Formula & Space group & System & Theory & Remark & Result & experiment \\
\hline
GaAlSb2 & Cm & - & DFT (PBEsol) & - & shortest interatomic distance involving Ga 2.643 angstrom & - \\
SnGeSi$_{2}$O$_{8}$ & #5 & - & SevenNet-0 (machine-learned potential) & without LO-TO splitting & highest optical phonon frequency at Γ 1050 cm^-1 & - \\
Mn$_{4}$HfCaSi$_{4}$ & #12 & - & r2SCAN meta-GGA & - & net magnetic moment μ 0.85 μB per atom & - \\
Zn$_{2}$CdMgTe$_{4}$ & #156 & - & HSE06@PBE & - & theoretical bandgap 1.59 eV & - \\
W$_{3}$NbTe$_{8}$ & #25 & - & rev-vdW-DF2 & - & formation enthalpy -0.14 eV/atom & - \\
HfSi$_{2}$ (hafnium disilicide) & #225 & - & DFT-LDA & - & density of states within about 0.2 eV of the Fermi energy 0.677 states/eV per atom; ⟨v$_{F}$⟩ 4.401 10⁵ m/s & - \\
Mg$_{2}$PI & #156 & - & HSE06@PBE & - & theoretical E$_{g}$^dir 1.991 eV & - \\
LuAlO$_{3}$ (lutetium orthoaluminate) & #167 & lattice parameters set to ScAlO$_{3}$ values & PBE0 & - & theoretical bandgap 8.08 eV & - \\
SnHfSrBaO$_{6}$ & #47 & - & DFT (PBE) & - & theoretical density 7.163 g/cm^3; mean nearest-neighbour distance 2.245 angstrom; unit-cell edge length a 4.168 angstrom; b 5.855 angstrom; c-axis length 5.872 angstrom; mean distance d$_{avg}$ of the 5 nearest atoms from the Sn site 2.077 angstrom & - \\
4H-SiC & P63mc & -1.2% biaxial strain in the (0001) plane & GFN1-xTB (tight binding) & - & E$_{strain}$ 5.121 meV per atom; mean in-plane stress (negative in compression) -6.147 GPa & - \\
AlScYN$_{3}$ & #156 & - & DFT (PBE) & without LO-TO splitting & highest optical phonon frequency at Γ 647 cm^-1 & - \\
In$_{2}$TeSe & - & atomically thin sheet, biaxially strained in plane by +1% & DFT (PBE) & - & mean nearest-neighbour distance 2.788 angstrom; z$_{max}$ − z$_{min}$ of the atomic positions 5.434 angstrom; shortest Te–neighbor distance in the first coordination shell 2.859 angstrom; distance from Te to its farthest first-shell neighbor 2.859 angstrom & - \\
Ga$_{3}$PSb$_{2}$ & #156 & 1.5 GPa & PBEsol0 & doubtful: the step to a band edge, which was taken from another method's bands, may not hold here & theoretical E$_{g}$^dir 0.270 eV & - \\
monoclinic nickel diphosphide & - & - & PW91 & - & volume per atom 15.0 Å³/atom & volume = 14.59 Å³/atom (diffraction) \\
fluorite-type cobalt disilicide & - & biaxial ε$_{∥}$ = +2%, (001) plane & SevenNet-l3i5 (machine-learned potential) & - & lowest q = 0 optical phonon frequency ν$_{opt}$ (minus sign if imaginary) 276.2 cm^-1 & - \\
Bi$_{2}$PbCd & #115 & - & DFT (PBE) & - & bulk modulus K 38 GPa & - \\
AgCuAl6 & P4/mmm & - & DFT-LDA & - & theoretical bandgap 0.00 eV & - \\
NaTlO & P63mc & +1% biaxial strain in the (0001) plane & PBE0@PBE & - & theoretical bandgap 2.44 eV & - \\
Mn$_{3}$YBa$_{2}$O$_{8}$ & #123 & - & r2SCAN meta-GGA & - & net magnetic moment μ 0.86 μB per atom & - \\
BiSe (bismuth monoselenide) & #194 & - & DFT (PBEsol) & - & volume per atom 26.7 Å³/atom & BiSe (Fm-3m): volume = 26.87 Å³/atom (diffraction) \\
Sn3SiO8 & Pmmm & - & AM05 & - & orientationally averaged effective hole mass (harmonic average) 1.822 m_0 & - \\
WMo3N4 & P-6m2 & - & r2SCAN meta-GGA & - & volume per atom 10.0 Å³/atom & - \\
CrB-type VB & Cmcm & - & r2SCAN meta-GGA & - & density of states within about 0.2 eV of the Fermi energy 0.282 states/eV per atom; ⟨v$_{F}$⟩ 4.115 10⁵ m/s; m.p. 2983 K & melting point = 2570 °C \\
Ti$_{2}$HfSn$_{3}$O$_{9}$ & #99 & - & RPBE & - & orientationally averaged effective hole mass (harmonic average) 0.562 m_0 & - \\